Simulation summary

SnCs2BrCl5 (I4mm) | DFT (LDA) | average electron effective mass 0.39 m_e
In2GaAlO6 (R3) | DFT-PBE | polycrystalline longitudinal sound velocity 6.506 km s⁻¹ | transverse sound velocity vt of the polycrystalline aggregate 3.558 km s⁻¹ | Debye temperature ΘD from the average sound velocity 529.3 K
SnMg2 (P-62m), (10-10) surface plane, 9.7 Å film | DFT (LDA) | work function φ 4.01 eV
Ag2O3 (Fdd2) | SevenNet-l3i5 (machine-learned potential) | mean atomic volume 13.3 Å3/atom; vs experiment: volume 12.36 Å³/atom (diffraction)
Sc4YN5 (C2/m), (100) surface plane, 14.1 Å film | DFT-HSE06 | electron affinity 3.09 eV
pyrite-type PtBi2 (Pa-3), (001) surface, 10.1 Å film | rev-vdW-DF2 | work function φ 4.24 eV
ZnCd2MgS2O2 (Amm2), P_S (next to 2 Zn), 1 in 8 | DFT-PBE | total spin magnetic moment of the cell 0.945 Bohr magnetons | maximum spin magnetic moment on a single atom 0.220 Bohr magnetons
Mn2OS (R-3m), neutral O vacancy, 28-atom cell, from the pure elements | DFT (LDA) (remark: not the ground state; doubtful: it includes the strain energy of another functional's geometry) | defect formation enthalpy ΔHf 4.24 eV